Simulation summary

We ran r²SCAN on PdTi11P8 in Pbam and found that its cell volume per atom is 15 Å³/atom.
We ran r2SCAN+rVV10 on HfAgLiTe3 in P2_1/m and found that its cell volume per atom is 27 Å³/atom.
When Ag2CeBa2S5 in C2/m is calculated with r2SCAN+rVV10, the cell volume per atom is 25 Å³/atom.
When TiNd3Sb5 in P6_3/mcm is calculated with r2SCAN+rVV10, the cell volume per atom is 27 Å³/atom. Experimentally, it has a volume of 26.08 Å³/atom (295 K, diffraction).
We ran r²SCAN on ScMg2Pt9 in P4/mmm and found that its cell volume per atom is 15 Å³/atom.
When GaRu2Sc2 in P4/mbm is calculated with r²SCAN, the cell volume per atom is 17 Å³/atom.
We ran r2SCAN+rVV10 on NiAu2(NH3)2(CN)4 in C2/c and found that its cell volume per atom is 13 Å³/atom. In the lab, it shows a volume of 14.01 Å³/atom (90 K, diffraction).
When C5H4O4N2 in P2_1 is calculated with r2SCAN+rVV10, the cell volume per atom is 10 Å³/atom. In experiments on C5H4O4N2 (P21), the volume is 10.71 Å³/atom (293 K, diffraction).
We ran r²SCAN on MnPdPt4As in P4/mmm and found that its cell volume per atom is 16 Å³/atom.
When AgCeTlS3 in Cmcm is calculated with r2SCAN+rVV10, the cell volume per atom is 24 Å³/atom.
When NiPt2O2(AsO4) in C2/c is calculated with r2SCAN+U, the cell volume per atom is 11 Å³/atom.
We ran r²SCAN on Pt3PdSrB in P6/mmm and found that its cell volume per atom is 17 Å³/atom.
When Ni2La3Ge7 in Cmmm is calculated with r²SCAN, the cell volume per atom is 20 Å³/atom.
When Co2FeMn in Imm2 is calculated with r²SCAN, the cell volume per atom is 12 Å³/atom.
When TiNiSi-type LaPtSn in Pnma is calculated with r²SCAN, the cell volume per atom is 24 Å³/atom. In the lab, LaPtSn (Pnma) shows a volume of 23.63 Å³/atom (diffraction).
When Ag8LaTe6 in R-3 is calculated with r2SCAN+rVV10, the cell volume per atom is 26 Å³/atom.
When PuSe2IBr in P-1 is calculated with r2SCAN+rVV10, the cell volume per atom is 33 Å³/atom.
We ran r2SCAN+rVV10 on C13H16N2O2 in Cc and found that its cell volume per atom is 9 Å³/atom.
When GaCs4I5 in I4 is calculated with r2SCAN+rVV10, the cell volume per atom is 52 Å³/atom.
When MgAu3Ge in P-1 is calculated with r²SCAN, the cell volume per atom is 18 Å³/atom.
When Y2NiGa2 in C2/m is calculated with r²SCAN, the cell volume per atom is 20 Å³/atom.
We ran r²SCAN on AlZr4Ge in I422 and found that its cell volume per atom is 20 Å³/atom.
We ran r²SCAN on Co7Ti4Si6 in Im-3m and found that its cell volume per atom is 12 Å³/atom.
We ran r²SCAN on Ir7Mg4P6 in Im-3m and found that its cell volume per atom is 14 Å³/atom.